Computed values

Compound	Space group	System	Theory	Remark	V/N [Å³/atom]	measured
ordered GaP0.2As0.2Sb0.6	R3m	-	PET-OMat-S (machine-learned potential)	-	26.9	-
LiGaCl4	I-4	-	BEEF-vdW	doubtful: it relaxed to a cell whose proportions differ from the given one's by over 8%	28.1	-
LiAg4F5	I4/m	-	PBEsol	-	12.4	-
half-Heusler TiPtGe	F-43m	ε_biax = +1.5% in the (110) plane	r2SCAN	-	17.8	-
AlSb3S2Se4	Cm	-	HSE06	-	38.1	-
rocksalt SrO	-	ε_biax = +2.4% in the (110) plane	rigid-ion Morse (force field)	-	17.5	unstrained SrO (Fm-3m): volume = 17.18 Å³/atom (diffraction)
Cs2AgAuTe2	P-6m2	+1% uniaxial strain along [0001]	PET-OMat-S+D3(BJ) (machine-learned potential)	-	36.8	-
YFe2SiP	I4mm	-	SevenNet-l3i5 (machine-learned potential)	-	14.4	-
Y2NiZnSi2	Pmm2	at 5 GPa	r2SCAN	-	18.1	-
brookite TiO2	Pbca	-0.8% uniaxial strain along [001]	GFN1-xTB (tight binding)	-	9.6	unstrained TiO2 (Pbca): volume = 10.72 Å³/atom (diffraction)
ordered Sn0.25Ge0.5Si0.25O2	Cmmm	-	r2SCAN	-	9.6	-
CrMo2Pd6Zn3	Cmmm	-	r2SCAN	not the ground state	14.5	-
In5NSb4	I-4	-	PBEsol+D3(BJ)	-	29.0	-
SnTiTe4	P2/m	at 1.5 GPa	LDA	-	27.1	-
ordered Ca3Mg0.5Cd1.5Ga	I4mm	-	LDA	-	25.2	-
HfTiSnO6	P312	at a pressure of 1.5 GPa	r2SCAN	-	11.4	-
Mg3HfZr2Ni6	Immm	-	r2SCAN	-	14.9	-
kesterite Ag2ZnSnS4	-	-	HSE06	-	23.3	-
LaRh2Si2C	I4/mmm	-	MS0	-	16.1	-
CNH6F	R3m	-	PBEsol+D3	-	7.9	-
Zr2TaSiC4	P3m1	ε_biax = +1.5% in the (11-20) plane	r2SCAN	-	14.6	-
ordered SrZnGe0.5Sn0.5	P-6m2	-	r2SCAN	-	26.4	-
In2AlGaP2Sb2	Pm	-	HSE06	-	27.1	-
BaSr2Mg	P4/mmm	-	MACE-MPA-0 (machine-learned potential)	-	47.6	-